DFT results

compound & space group & case & measured & method & remark & result \\
\hline
ZnIn2O4 & Cmcm & - & - & GGA-PBEsol & - & formation energy -1.5 eV/atom \\
K$_{2}$AcBiTe$_{4}$ & P2/m & - & - & LAK & doubtful & directionally averaged hole effective mass (harmonic mean) 0.636 m0 \\
Pt4GeSe5 & R-3m & - & - & DFT-LDA & doubtful & mean density of states in a window of roughly ±0.2 eV centred on E$_{F}$ 0.447 states/eV per atom \\
Cs4KCuO2Te & P4/mmm & - & - & DD-r2SCANH & - & theoretical lowest direct band-gap energy E$_{dir}$ 3.034 eV \\
Ti$_{2}$Ta$_{3}$Si$_{4}$ & P2$_{1}$/c & - & - & PET-OMat-S (machine-learned potential) & - & VRH shear modulus G 94.79 GPa; isotropic Young's modulus in the Voigt–Reuss–Hill (VRH) scheme 240.1 GPa; Hill-averaged Poisson ratio 0.266; speed of sound (longitudinal, polycrystalline) 5.832 km s⁻¹; transverse acoustic velocity v$_{T}$ in polycrystalline form 3.291 km s⁻¹; θ$_{D}$ from the mean sound velocity 434.1 K \\
CuInSe$_{2}$ & C2/m & - & CuInSe2 (chalcopyrite, I-42d): band gap 1.04 eV & vdW-DF-C09 & - & theoretical band gap 0.0 eV \\
PbGe$_{3}$C$_{2}$ & P3m1 & - & - & LAK & doubtful: it includes the strain energy of another functional's geometry & formation energy 0.8 eV/atom \\
HgO & P6$_{3}$mc & - & HgO (Imm2): volume 16.13 Å³/atom (diffraction) & GGA-PBEsol & - & cell volume per atom 17 Å³/atom \\
Ag$_{2}$MnCl$_{4}$ & I$\bar{4}$ & - & - & HSE & - & formation energy -1.0 eV/atom \\
ScHf$_{2}$Fe$_{9}$ & R$\bar{3}$m & -4.5% uniaxial strain along [0001] & - & GGA-PBEsol & - & lattice constant a 4.864 angstrom; unit-cell parameter c 22.30 angstrom; ρ$_{calc}$ 9.865 g/cc; average distance from each atom to its closest neighbor 2.440 angstrom; minimum first-shell coordination distance d$_{min}$ of Hf 2.752 angstrom; longest Hf–X distance (X = first-shell neighbor) 3.152 angstrom \\
Pb$_{4}$CdS$_{2}$Se$_{3}$ & R$\bar{3}$m & - & - & HSE & - & ρ$_{calc}$ 7.673 g/cc; average distance from each atom to its closest neighbor 2.960 angstrom; lattice constant a 4.239 angstrom; unit-cell parameter c 51.83 angstrom; Cd-site bond length averaged over the 6 nearest neighbours 2.882 angstrom \\
VNi2Si3 & Fmmm & - & - & GGA-PBEsol & - & total magnetic moment per atom 0.1 Bohr magnetons per atom \\
Hf$_{8}$Co$_{3}$Cu & C222 & - & - & r²SCAN & - & ρ$_{calc}$ 12.93 g/cc; average distance from each atom to its closest neighbor 2.664 angstrom; lattice constant a 5.444 angstrom; lattice parameter b 8.909 angstrom; unit-cell parameter c 8.837 angstrom; Hf-site bond length averaged over the 15 nearest neighbours 3.132 angstrom \\
Na3Ga3Se4Te2 & - & sheet & - & PET-MAD-S 1.6 (machine-learned potential) & - & formation energy -0.7 eV/atom \\
TaV2Ni6Cd3 & Cmmm & - & - & HISS+SOC & - & theoretical band gap 0.0 eV \\
ZrFeNi$_{6}$ & P4/mmm & - & - & r2SCAN+rVV10 & - & formation energy -0.2 eV/atom \\
Li2InAlSSe3 & P1 & - & - & HSE & - & formation energy -1.2 eV/atom \\
Sr2ScTaO6 & P4/mmm & - & - & DFT-LDA & - & theoretical band gap 1.3 eV \\
Sn2BiAsSe5 & Cmc21 & - & - & r²SCAN & - & cell volume per atom 30 Å³/atom \\
NbW$_{2}$AlC$_{2}$ & P6$_{3}$/mmc & - & - & HSE & doubtful: the average over energy may be far from the value at the Fermi level itself, and can even change the other way & mean density of states in a window of roughly ±0.4 eV centred on E$_{F}$ 0.402 states/eV per atom \\
NbNi2Fe & P4/mmm & - & - & SevenNet-0 (machine-learned potential) & doubtful: the cell is unstable against strain in DFT & elastic stiffness constant C$_{11}$ 167.7 GPa; elastic stiffness constant C$_{12}$ 200.3 GPa; elastic stiffness constant C$_{13}$ 123.0 GPa; elastic stiffness constant C$_{33}$ 255.7 GPa; elastic stiffness constant C$_{44}$ 39.68 GPa \\
CrF6 & R-3 & -0.75% biaxial strain in the (11-20) plane & - & HSE & - & theoretical band gap 3.4 eV \\
Au$_{2}$SnSb & Pmc2$_{1}$ & - & - & mBEEF & doubtful: it includes the strain energy of another functional's geometry & formation energy -0.2 eV/atom \\
VTe & Cmcm & +2.4% uniaxial strain along [100], other dimensions held & - & HSE & - & total magnetic moment per atom 0.0 Bohr magnetons per atom \\
Li$_{5}$HF$_{4}$ & R$\bar{3}$m & +4.5% biaxial strain in the (0001) plane, other dimensions held & - & GGA-PBEsol & - & electron band mass 0.74 m0 \\
Sr$_{2}$BiSbO$_{6}$ & R$\bar{3}$ & on the lattice of Ca2BiSbO6 & - & r²SCAN & - & theoretical band gap 2.8 eV \\
RaBi$_{2}$O$_{6}$ & P$\bar{3}$1m & on the lattice of RaSb2O6 & - & r2SCANh & - & theoretical band gap 3.2 eV \\
Pu$_{3}$Al & P4mm & - & - & GAM & - & theoretical band gap 0.0 eV \\
Ba$_{4}$Al$_{6}$O$_{12}$Te & I$\bar{4}$3m & - & - & PBEsol0 & - & theoretical lowest direct band-gap energy E$_{dir}$ 4.301 eV \\
Ir$_{3}$RuO$_{8}$ & Immm & - & - & r²SCAN & - & formation energy -1.0 eV/atom \\
Rh$_{2}$Co & C2/m & +0.75% uniaxial strain along [010] & - & GGA-PBEsol & doubtful & total magnetic moment per atom 0.8 Bohr magnetons per atom \\
ordered In$_{0.5}$Al$_{0.5}$Te & I4/mcm & - & - & TPSS & - & formation energy -0.4 eV/atom \\